Comparing methods with experiment: Poisson's ratio

### zircon-type LuPO4
| source | value | notes |
|---|---|---|
| expt. | 0.31 | Hill average of elastic constants measured by Brillouin scattering |
| PET-OMAD-S (machine-learned potential) | 0.253 | calculated |
| DFT (PBEsol) | 0.301 | calculated |
| HSE06 hybrid DFT | 0.295 | calculated |
| r2SCAN meta-GGA | 0.298 | calculated |
| DFT-LDA | 0.307 | calculated |
| rev-vdW-DF2 | 0.3 | calculated |
| PBE0 | 0.296 | calculated |
| DFT (PBE) | 0.294 | calculated |

### cubic Yb2O3
| source | value | notes |
|---|---|---|
| expt. | 0.284 | 293 K |
| r2SCAN meta-GGA | 0.31 | calculated |

### body-centered cubic V
| source | value | notes |
|---|---|---|
| expt. | 0.365 | isotropic |
| expt. | 0.361 | bcc, polycrystal |
| expt. | 0.36 | bcc |
| DFT-LDA | 0.439 | calculated |
| DFT (PBEsol) | 0.416 | calculated |
| AM05 | 0.411 | calculated |
| LAK | 0.303 | calculated |
| optB88-vdW | 0.448 | calculated |
| vdW-DF2 | 0.439 | calculated |
| r2SCAN meta-GGA | 0.428 | calculated |
| DFT (PBE) | 0.401 | calculated |

### EuF2 (Fm-3m)
| source | value | notes |
|---|---|---|
| expt. | 0.294 | fluorite, single crystal, 300 K, Hill average of single-crystal constants, ultrasonic pulse |
| AM05 | 0.309 | calculated |
| r2SCAN meta-GGA | 0.312 | calculated |
| PBE+D3 | 0.312 | calculated |
| DFT (PBE) | 0.307 | calculated |
| DFT (PBEsol) | 0.318 | calculated |
| HSE06 hybrid DFT | 0.299 | calculated |
| HSEsol | 0.307 | calculated |
| PBE0 | 0.3 | calculated |

### niter (KNO3)
| source | value | notes |
|---|---|---|
| expt. | 0.32 | - |
| r2SCAN meta-GGA | 0.3 | calculated |

### B1 BaO
| source | value | notes |
|---|---|---|
| expt. | 0.297 | rock salt, 298 K, adiabatic, Hill average of single-crystal constants, ultrasonic pulse |
| expt. | 0.282 | rock salt, 280 K, adiabatic, Hill average of single-crystal constants, ultrasonic pulse |
| WC | 0.28 | calculated |
| r2SCAN+rVV10 | 0.29 | calculated |
| HSE06 hybrid DFT | 0.286 | calculated |
| DFT-LDA | 0.296 | calculated |
| DFT (PBEsol) | 0.292 | calculated |
| PBE+D3(BJ) | 0.252 | calculated |
| PBE0 | 0.287 | calculated |
| vdW-DF2 | 0.27 | calculated |

### Nb (Im-3m)
| source | value | notes |
|---|---|---|
| expt. | 0.397 | bcc |
| r2SCAN meta-GGA | 0.438 | calculated |
| DFT-LDA | 0.442 | calculated |
| OFR2 | 0.424 | calculated |
| DFT (PBEsol) | 0.422 | calculated |
| r2SCAN+rVV10 | 0.431 | calculated |
| GFN1-xTB (tight binding) | 0.338 | calculated |
| DFT (PBE) | 0.423 | calculated |
| PET-OMAD-S (machine-learned potential) | 0.428 | calculated |

### hcp Gd (P63/mmc)
| source | value | notes |
|---|---|---|
| expt. | 0.259 | polycrystal, 295 K |
| PBE0 | 0.197 | calculated |
| DFT-LDA | 0.251 | calculated |
| vdW-DF2 | 0.252 | calculated |
| r2SCAN meta-GGA | 0.224 | calculated |
| HSEsol | 0.212 | calculated |
| r2SCAN+D3 | 0.224 | calculated |
| HSE06 hybrid DFT | 0.206 | calculated |
| DFT (PBE) | 0.232 | calculated |